Computed values

Formula & Space group & System & Theory & Remark & Result & measured \\
\hline
W$_{2}$Ti & I4/mmm & - & PET-OMAD-S (machine-learned potential) & - & elastic tensor component C$_{44}$ 63.29 GPa; Poisson's ratio from the Hill-averaged bulk and shear moduli 0.357; v$_{L}$ (polycrystal) 4.478 km s⁻¹; shear sound speed (polycrystalline) 2.109 km s⁻¹; θ$_{D}$^el 282.4 K & - \\
wurtzite InN & P63mc & +1.5% biaxial strain in the (0001) plane & DFT (PBEsol) & - & elastic tensor component C$_{44}$ 50.75 GPa; total energy per atom referenced to zero strain 4.942 meV atom⁻¹; average in-plane stress (σ$_{xx}$ + σ$_{yy}$)/2 (tensile > 0) 3.622 GPa; Poisson's ratio from the Hill-averaged bulk and shear moduli 0.309; v$_{L}$ (polycrystal) 5.373 km s⁻¹; shear sound speed (polycrystalline) 2.822 km s⁻¹ & InN (P63mc): C44 55 GPa (film, grazing-incidence inelastic x-ray scattering) \\
GaCu$_{2}$Ti & Fm-3m & - & DFT (LDA) & - & elastic tensor component C$_{44}$ 106.7 GPa; Poisson's ratio from the Hill-averaged bulk and shear moduli 0.354 & - \\
B$_{2}$NAs & P-4m2 & - & DFT (PBEsol) & - & elastic tensor component C$_{44}$ 197.6 GPa; Poisson's ratio from the Hill-averaged bulk and shear moduli 0.171; H$_{V}$ (empirical estimate) 26.24 GPa; v$_{L}$ (polycrystal) 9.504 km s⁻¹; shear sound speed (polycrystalline) 5.989 km s⁻¹; θ$_{D}$^el 927.5 K & - \\
WGeSi & I4mm & - & MACE-MPA-0 (machine-learned potential) & - & elastic tensor component C$_{44}$ 140.4 GPa; Poisson's ratio from the Hill-averaged bulk and shear moduli 0.216; v$_{L}$ (polycrystal) 6.149 km s⁻¹; shear sound speed (polycrystalline) 3.702 km s⁻¹; θ$_{D}$^el 500.8 K & - \\
Cd$_{2}$CaSb$_{2}$ & P-3m1 & - & DFT (PBEsol) & - & elastic tensor component C$_{44}$ 13.22 GPa; Poisson's ratio from the Hill-averaged bulk and shear moduli 0.314; v$_{L}$ (polycrystal) 3.419 km s⁻¹; shear sound speed (polycrystalline) 1.781 km s⁻¹; θ$_{D}$^el 195.5 K & - \\
zircon-type YPO$_{4}$ & - & - & PET-OMAD-S (machine-learned potential) & - & elastic tensor component C$_{44}$ 72.22 GPa; Γ-point frequency of the computational cell's topmost phonon branch 1028 cm^-1; Poisson's ratio from the Hill-averaged bulk and shear moduli 0.301; v$_{L}$ (polycrystal) 7.330 km s⁻¹; shear sound speed (polycrystalline) 3.908 km s⁻¹; θ$_{D}$^el 569.6 K & - \\
Ni$_{2}$Ta & I4/mmm & - & PET-OMAD-S (machine-learned potential) & - & elastic tensor component C$_{44}$ 87.75 GPa; Poisson's ratio from the Hill-averaged bulk and shear moduli 0.350 & - \\
Al$_{3}$Co & P4/mmm & - & EAM (force field) & - & elastic tensor component C$_{44}$ 46.99 GPa; Poisson's ratio from the Hill-averaged bulk and shear moduli 0.310 & - \\
AlNiRuTa & P4mm & - & MACE-MPA-0 (machine-learned potential) & doubtful: it relaxed to a cell whose proportions differ from the given one's by over 8% & elastic tensor component C$_{44}$ 86.82 GPa; Poisson's ratio from the Hill-averaged bulk and shear moduli 0.335; v$_{L}$ (polycrystal) 5.322 km s⁻¹; shear sound speed (polycrystalline) 2.654 km s⁻¹; θ$_{D}$^el 367.2 K & - \\
CsCl-type TlY & Pm-3m & - & DFT (LDA) & - & elastic tensor component C$_{44}$ 40.21 GPa; Poisson's ratio from the Hill-averaged bulk and shear moduli 0.362 & - \\
AlCuRh$_{2}$ & P4/mmm & - & PET-OMAD-S (machine-learned potential) & - & elastic tensor component C$_{44}$ 122.8 GPa; Poisson's ratio from the Hill-averaged bulk and shear moduli 0.320; v$_{L}$ (polycrystal) 5.655 km s⁻¹; shear sound speed (polycrystalline) 2.913 km s⁻¹; θ$_{D}$^el 415.7 K & - \\
GeSi$_{3}$ & P3m1 & - & PET-OMAD-S (machine-learned potential) & - & elastic tensor component C$_{44}$ 40.25 GPa; Poisson's ratio from the Hill-averaged bulk and shear moduli 0.256; H$_{V}$ (empirical estimate) 7.219 GPa; v$_{L}$ (polycrystal) 6.791 km s⁻¹; shear sound speed (polycrystalline) 3.888 km s⁻¹; θ$_{D}$^el 469.2 K & - \\
AlAg$_{2}$Mg & Fm-3m & - & DFT (PBEsol) & - & elastic tensor component C$_{44}$ 65.16 GPa; Poisson's ratio from the Hill-averaged bulk and shear moduli 0.333 & - \\
NiAs-type PtSb & P6$_{3}$/mmc & - & MACE-MPA-0 (machine-learned potential) & - & elastic tensor component C$_{44}$ 23.54 GPa; Poisson's ratio from the Hill-averaged bulk and shear moduli 0.382; v$_{L}$ (polycrystal) 3.631 km s⁻¹; shear sound speed (polycrystalline) 1.589 km s⁻¹; θ$_{D}$^el 192.2 K & - \\
graphite (C) & P6$_{3}$/mmc & +1.5% (0001) biaxial strain & rev-vdW-DF2 & - & elastic tensor component C$_{44}$ 13.63 GPa; total energy per atom referenced to zero strain 14.20 meV atom⁻¹; average in-plane stress (σ$_{xx}$ + σ$_{yy}$)/2 (tensile > 0) 17.34 GPa; Poisson's ratio from the Hill-averaged bulk and shear moduli 0.167 & unstrained C (P63/mmc): C44 4.95 GPa (single crystal, 300 K); unstrained C (graphite, P63/mmc): Poisson's ratio 0.31 (polycrystal, 298 K, isotropic graphite, extrapolated to zero porosity) \\